Calculated properties

- hexagonal InNbS4 (P-6m2), +3% uniaxial strain along [11-20]: PBE+D3(BJ) atomic volume 20.1 Å³ per atom
- cubic niobium(IV) carbide, at 1.5 GPa: PBEsol cell length a 4.436 angstrom, ρ 7.983 g/cm³, average nearest-neighbor distance 2.218 angstrom, shortest C–X distance (X in the first shell) 2.218 angstrom, longest center-to-vertex distance in the C coordination polyhedron 2.218 angstrom, relative change in volume ΔV/V0 -0.459 % [lab value: NbC (Fm-3m) at ambient pressure: density 7780 kg/m³, or 7.78 g/cm³ (298 K); NbC (fcc, Fm-3m) at ambient pressure: a = 4.47 Å (298 K)]
- tetragonal CdSnTe2 (P4mm): LDA mean density of states in a window of roughly ±0.2 eV centred on EF 0.491 states/eV per atom, average Fermi velocity 4.641 10⁵ m/s
- Zn2HfSnO6 (R3), at 16 GPa: HSE06@PBE theoretical Eg^dir 5.076 eV
- tetragonal Zr2TiSiO8 (I-4m2), -1% biaxial strain in the (001) plane: PBE atomic volume 11.7 Å³ per atom
- RuPt2Ni (P4/mmm), -1.2% uniaxial strain along [110]: PBE atomic volume 14.0 Å³ per atom
- NbTiO4 (P4/mmm), -0.8% uniaxial strain along [001]: PBEsol cell length a 3.450 angstrom, lattice constant c 4.831 angstrom, ρ 5.913 g/cm³, average nearest-neighbor distance 2.104 angstrom, shortest Nb–X distance (X in the first shell) 2.108 angstrom, longest center-to-vertex distance in the Nb coordination polyhedron 2.108 angstrom
- fcc scandium: WC C44 34.67 GPa, Poisson's ratio (Voigt–Reuss–Hill average) 0.304, speed of sound (longitudinal, polycrystalline) 5.237 km/s, transverse wave speed cT in a polycrystalline solid 2.781 km/s, Debye temperature from elastic constants 322.7 K [lab value: Sc (P63/mmc): longitudinal speed of sound 5.57 km/s (polycrystal, transducer transit time), transverse speed of sound 3.07 km/s, Debye temperature 360 K (calorimetric, low-temperature limit); Sc (α, P63/mmc): Poisson's ratio 0.279]
- Nb2MoReSeS7, 2D slab, +1.5% biaxial strain in its plane: r²SCAN (remark: doubtful) WF 5.61 eV
- cubic Ca3Cd8 (Im-3m): PBEsol (remark: doubtful) mean density of states in a window of roughly ±0.4 eV centred on EF 0.464 states/eV per atom
- zinc-blende beryllia: GW (G0W0@PBE) theoretical Eg 9.34 eV [lab value: BeO (wurtzite, P63mc): band gap 10.6 eV]
- hexagonal YIn2GaO6 (P-6m2): rVV10 theoretical Eg^dir 1.264 eV